Benchmark for SiCH2Cl3 (P21/c)

Volume. Experiment gives 19.73 Å³/atom (205 K, diffraction). Calculations give 18.76 Å³/atom with r2SCAN+rVV10.